When CrHg3 (space group I4/mmm) is calculated with HSE06 (remark: not the ground state), the formation energy is 0.08 eV atom⁻¹.

When tetragonal VAu$_5$As (space group P4/mmm, tetragonal) is calculated with PET-OMat-S (machine-learned potential) (remark: not the ground state), the formation energy is 0.11 eV atom⁻¹.

When Ge3Sb2Se2Te4 (space group R3m) is calculated with MACE-MPA-0 (machine-learned potential) (remark: doubtful: it includes the strain energy of another functional's geometry), the formation energy is -0.13 eV atom⁻¹.

When triclinic C$_{22}$H$_{32}$Te$_4$ (space group P$\bar{1}$, triclinic) is calculated with r²SCAN+D3(BJ)-ATM, the formation energy is -0.04 eV atom⁻¹.

We ran SevenNet-0 (machine-learned potential) on tetragonal Cs$_4$RbAuO$_2$Te (space group P4/mmm, tetragonal) and found that its formation energy is -1.05 eV atom⁻¹.

When tetragonal Ti$_2$NbGa$_2$ (space group P4/mbm, tetragonal) is calculated with BLYP (remark: doubtful: it includes the strain energy of another functional's geometry), the formation energy is -0.26 eV atom⁻¹.

When orthorhombic Hf$_3$Ta$_3$Si$_4$ (space group Amm2, orthorhombic) is calculated with PBEsol, the formation energy is -0.80 eV atom⁻¹.

When rhombohedral TaNbRuCo$_3$ (space group R3m, rhombohedral) is calculated with r2SCAN, the formation energy is -0.13 eV atom⁻¹.

When HgMoF6 (space group R-3m) is calculated with rev-vdW-DF2, the formation energy is -2.22 eV atom⁻¹.

We ran r2SCAN on monoclinic Co$_2$PdNi$_6$ (space group C2/m, monoclinic) and found that its formation energy is 0.02 eV atom⁻¹.

When orthorhombic GeV$_5$C$_5$Sn (space group Pmm2, orthorhombic) is calculated with PBEsol, the formation energy is 0.40 eV atom⁻¹.

We ran PET-MAD-S 1.6 (machine-learned potential) on Cu2Au3Ge (space group Cmmm) (remark: doubtful: it relaxed to a cell whose proportions differ from the given one's by over 8%) and found that its formation energy is 0.07 eV atom⁻¹.

We ran PET-OMat-S (machine-learned potential) on trigonal HfZrMoS$_6$ (space group P$\bar{3}$1c, trigonal) (remark: doubtful: it includes the strain energy of another functional's geometry) and found that its formation energy is -1.17 eV atom⁻¹.

We ran MACE-MPA-0 (machine-learned potential) on trigonal TaZr$_2$Se$_4$Te$_2$ (space group P3m1, trigonal) (remark: doubtful: it includes the strain energy of another functional's geometry) and found that its formation energy is -0.94 eV atom⁻¹.

When monoclinic Ga$_3$Al$_2$N$_2$As$_3$ (space group Cm, monoclinic) is calculated with PBEsol, the formation energy is -0.38 eV atom⁻¹.

We ran mBEEF on SnPtO4 (space group Cmmm) and found that its formation energy is -1.23 eV atom⁻¹.

We ran MACE-MPA-0 (machine-learned potential) on hexagonal Sc$_6$Bi$_2$P (space group P$\bar{6}$2m, hexagonal) and found that its formation energy is -0.71 eV atom⁻¹.

We ran MACE-MPA-0 (machine-learned potential) on trigonal SrTaSbO$_6$ (space group P312, trigonal) and found that its formation energy is -2.62 eV atom⁻¹.

When tetragonal Sr$_2$PtAuZn$_{12}$ (space group I4/mmm, tetragonal) is calculated with r²SCAN+SOC, the formation energy is -0.25 eV atom⁻¹.

When MgSe2 (space group P63/mmc) is calculated with MACE-MPA-0 (machine-learned potential) (remark: doubtful: it includes the strain energy of another functional's geometry), the formation energy is -0.33 eV atom⁻¹.

We ran HSE06 on La2Ni3ZnSb4 (space group P-4m2) (remark: doubtful: it includes the strain energy of another functional's geometry) and found that its formation energy is -0.77 eV atom⁻¹.

We ran r2SCAN on tetragonal MnFeHfSn$_2$ (space group I$\bar{4}$m2, tetragonal) and found that its formation energy is 0.07 eV atom⁻¹.

We ran HSE06 on tetragonal ScPdAs$_2$ (space group P4/nmm, tetragonal) and found that its formation energy is -0.89 eV atom⁻¹.

When orthorhombic copper zinc tin sulfide (Cu$_2$ZnSnS$_4$) (space group Pmc2$_1$, orthorhombic) is calculated with r2SCAN, the formation energy is -0.54 eV atom⁻¹. Experiment gives Cu2ZnSnS4 (I-4) a formation enthalpy of -467.6 kJ/mol.

We ran RPA@r²SCAN on hexagonal titanium(II) selenide (TiSe) (space group P$\bar{6}$m2, hexagonal) (remark: doubtful: it includes the strain energy of another functional's geometry) and found that its formation energy is -1.27 eV atom⁻¹. In the lab, TiSe (phase not stated) shows a formation enthalpy of -222 kJ/mol (298.15 K, provisional value, uncertainty 42 kJ/mol, phase homogeneity range uncertain, calorimetry).

When orthorhombic Ti$_4$MnCo (space group Cmmm, orthorhombic) is calculated with PBEsol, the formation energy is -0.24 eV atom⁻¹.

When Ru2VO6 (space group P-421m) is calculated with r2SCAN, the formation energy is -1.66 eV atom⁻¹.

We ran MACE-MPA-0 (machine-learned potential) on rhombohedral Rh$_4$NiSi$_2$ (space group R$\bar{3}$m, rhombohedral) and found that its formation energy is -0.61 eV atom⁻¹.

We ran SCAN+rVV10 on tetragonal BaMo$_2$O$_4$ (space group I4$_1$/amd, tetragonal) (remark: doubtful: it includes the strain energy of another functional's geometry) and found that its formation energy is -2.12 eV atom⁻¹.

When orthorhombic Ta$_2$Pd$_2$GeSi (space group Pmc2$_1$, orthorhombic) is calculated with PET-OMat-S (machine-learned potential), the formation energy is -0.52 eV atom⁻¹.

We ran PET-OMAD-S (machine-learned potential) on monoclinic Tl$_4$CdHgS$_4$ (space group P2/m, monoclinic) and found that its formation energy is -0.26 eV atom⁻¹.

When orthorhombic Mn$_2$B$_2$Ge (space group Cmmm, orthorhombic) is calculated with r2SCAN (remark: doubtful: it includes the strain energy of another functional's geometry), the formation energy is 0.03 eV atom⁻¹.